First-principles data

[GGA-PBEsol] ordered Ge0.5Si0.5O2 in Cmmm, no. 65: cell length a = 6.062 angstrom, lattice parameter b = 6.129 angstrom, lattice constant c = 2.785 angstrom, density = 5.286 g/cc, ⟨d_NN⟩ = 1.809 angstrom, average distance from Ge to its 6 nearest neighbors = 1.881 angstrom
[r2SCAN+D3(BJ)] ordered In0.5Ga0.5S0.25Te0.75 in P3m1, no. 156, zinc-on-indium substitution (ZnIn) (next to 1 In and 3 Te), on 1 of 8 sublattice sites: cell length a = 4.072 angstrom, lattice constant c = 16.77 angstrom, average distance from the dopant site to its 4 nearest neighbors = 2.624 angstrom, volume change per atom = -2.487 %
[GGA-PBE] TiNbO4 in Cmmm, no. 65: cell length a = 6.682 angstrom, lattice parameter b = 6.821 angstrom, lattice constant c = 2.988 angstrom, density = 4.994 g/cc, ⟨d_NN⟩ = 2.005 angstrom, separation of the closest pair of atoms = 1.990 angstrom
[rev-vdW-DF2] SnPtTe4 in P2/m, no. 10: cell length a = 5.514 angstrom, lattice parameter b = 4.164 angstrom, lattice constant c = 7.295 angstrom
[GGA-PBEsol] Fe2AlO4 spinel in Fd-3m, no. 227: cell length a = 8.259 angstrom; vs observed: a = 8.31 Å (powder XRD)
[GGA-PBEsol] Mn2FeCo in Immm, no. 71: cell length a = 2.725 angstrom, lattice parameter b = 3.948 angstrom, lattice constant c = 7.976 angstrom, density = 8.696 g/cc, ⟨d_NN⟩ = 2.399 angstrom, separation of the closest pair of atoms = 2.399 angstrom
[GGA-PBEsol] ordered Ge0.75Si0.25O2 in C2/m, no. 12: cell length a = 8.716 angstrom, lattice parameter b = 5.676 angstrom, lattice constant c = 4.373 angstrom, conventional unit-cell parameter β = 90.20 °
[GGA-PBE] PdNiSi2 in Pmc21, no. 26: cell length a = 3.397 angstrom, lattice parameter b = 5.931 angstrom, lattice constant c = 5.411 angstrom, density = 6.740 g/cc, ⟨d_NN⟩ = 2.349 angstrom, separation of the closest pair of atoms = 2.325 angstrom